Computed values

crystal & symmetry & system & method & remark & result & measured \\
\hline
scheelite-type yttrium vanadate & - & - & HSE06 & - & volume 11.8 Å³/atom & YVO4 (I41/amd): volume 13.28 Å³/atom (diffraction) \\
rock-salt mercuric telluride & #225 & - & HSE06 & - & density of states within about 0.2 eV of the Fermi level 0.479 states/eV per atom; mean Fermi velocity 8.924 10⁵ m/s & - \\
Na4Si3Ge & Pmm2 & +1% biaxial strain in the (010) plane & r²SCAN & - & volume 24.3 Å³/atom & - \\
NaCrF6 & #225 & fixed NaMoF6 cell & PBEsol & doubtful: the average over energy may be far from the value at the Fermi level itself, and can even change the other way & density of states within about 0.2 eV of the Fermi level 1.001 states/eV per atom & - \\
Ca2Ge4Se3S3 & #10 & - & PBEsol & - & lowest optical phonon at the zone centre (negative if imaginary) -76.77 cm⁻¹ & - \\
TiNbAu8 & P4/m & - & r²SCAN & - & net moment 0.14 μB/atom & - \\
CsAgO2 & #47 & - & MACE-MPA-0 (machine-learned potential) & - & shear modulus (Hill average) 15.72 GPa; Young's modulus (Hill average) 41.33 GPa; Poisson's ratio (Hill average) 0.314; longitudinal speed of sound in a polycrystal 3.235 km/s; transverse speed of sound in a polycrystal 1.684 km/s; elastic Debye temperature 205.2 K & - \\
CdSn2S3 & #63 & - & LDA & - & density of states within about 0.4 eV of the Fermi level 0.091 states/eV per atom & - \\